First-principles data

When MgAuGa (#189) is calculated with r2SCAN, for the best-conducting or the mean polarisation, the energy of the lowest plasmon for the best-conducting or the mean polarisation is 11.12 eV. We ran r2SCAN+rVV10 on RaHI (#129) and found that its net magnetic moment is 0.00 μB per atom. When Ac₃InN (#221) is calculated with PBEsol, the resistivity at 300 K is 35.4 μΩ cm. We ran HSE06, on the structure from r2SCAN on RbClO₂ (#63) and found that its electronic permittivity in HSE06 is 2.38. We ran r2SCAN on ordered Ga₀.₅Al₀.₅ (#39) and found that its volume is 19.5 Å³ per atom. In experiments on CdMoTeO6 (P-421m), the volume is 14.07 Å³/atom (293 K, diffraction). We ran r2SCAN+D4 on CdMoTeO6 (P-421m) and found that its volume is 14.0 Å³ per atom. When LuI₂Br (#2) is calculated with r2SCAN+rVV10, the density-of-states mass of the electrons is 3.25 mₑ, the electron mass in the lightest direction is 0.78 mₑ, the electron mass in the heaviest direction is 10.16 mₑ, the electrons' distance to the next band at their edge is 0.37 eV, the density-of-states mass of the holes is 2.85 mₑ and the hole mass in the lightest direction is 1.20 mₑ. When Y₂ZnN₂S (#194) is calculated with GW (G0W0@r2SCAN), the computed band gap is 3.31 eV.